Calculated properties

ferric orthophosphate (P-1, triclinic)
functional: PBE0
calculated widest DOS gap near the Fermi level EF: 4.896 eV
calculated energy separation between the highest filled and lowest empty states: 4.896 eV
largest local magnetic moment (spin contribution): 4.099 Bohr magnetons
experiment: FePO4 (Pnma): ordered moment = 4.15 μB (for Fe, at 2 K, by neutron diffraction, on a powder)

indium copper gallium oxide (InCu3Ga4O8) (Pmm2, orthorhombic), neutral V(Ga) center (site 1 of 2), 32-atom cell
functional: vdW-DF-cx
calculated widest DOS gap near the Fermi level EF: 0.831 eV
calculated energy separation between the highest filled and lowest empty states: 0.000 eV

zirconium palladium oxide (ZrPd2O6) (P-31m, trigonal)
functional: mBEEF
calculated widest DOS gap near the Fermi level EF: 1.687 eV
calculated energy separation between the highest filled and lowest empty states: 1.687 eV

wolframite-type nickel(II) molybdate, Hf(Mo) center, 1 in 4
functional: r²SCAN
remark: not the ground state
calculated widest DOS gap near the Fermi level EF: 0.279 eV
calculated energy separation between the highest filled and lowest empty states: 0.000 eV
experiment: undoped NiMoO4 (P2/c): band gap = 1.7 eV (polycrystal, 295 K, optical reflectance edge)